[DFT-PBE] IrCoCu2Al4 (Cmm2): a = 5.072 Å, unit cell dimension b = 8.034 Å, cell parameter along the c axis = 5.153 Å
[DFT-PBE] MnGe (P213), (001) surface, 4.8 Å film: DOS within ~0.2 eV of EF = 0.720 states/eV per atom, spin polarization near the Fermi level = -22.26 %, largest atomic spin magnetic moment = 2.885 Bohr magnetons
[DFT-PBE] Hf2CuAl3 (R-3m), neutral Al vacancy, 24-atom supercell: average outward displacement of the defect's nearest neighbors = -0.072 Å, displacement d_max of the most displaced host atom = 0.123 Å
[DFT-r2SCAN] In2AlAs3 (100) surface (I-4m2), 8.4 Å thick film: valence band maximum below the vacuum level = 5.25 eV
[PET-OMAD-S (machine-learned potential)] La3Te2S (I4/mmm): compression modulus = 61 GPa
[SevenNet-l3i5 (machine-learned potential)] CsCl-type FeAl (110) surface, 6.1 Å thick film: surface energy σ = 1.73 J m⁻²
[DFT-PBE] B2 KCl (110) surface (Pm-3m), 16.3 Å thick film: surface energy σ = 0.18 J m⁻² [expt.: KCl (Fm-3m): surface energy = 0.11 J/m² (298 K)]
[EAM (force field)] NiAl (R-3m): V/N = 12.2 Å3/atom [expt.: NiAl (Pm-3m): volume = 11.96 Å³/atom (diffraction)]
[DFT-PBEsol] Li2Sn5 (P4/mbm), (100) surface, 15.3 Å film: DOS within ~0.2 eV of EF = 0.419 states/eV per atom
[DFT-PBE] α-PbF2 (001) surface, 15.7 Å thick film: valence band maximum below the vacuum level = 6.48 eV
[DFT-PBE] MnP-type PtSi (001) surface, 9.0 Å thick film: DOS within ~0.2 eV of EF = 0.450 states/eV per atom
[BLYP] M-YTaO4 (010) surface, 16.6 Å thick film: valence band maximum below the vacuum level = 6.75 eV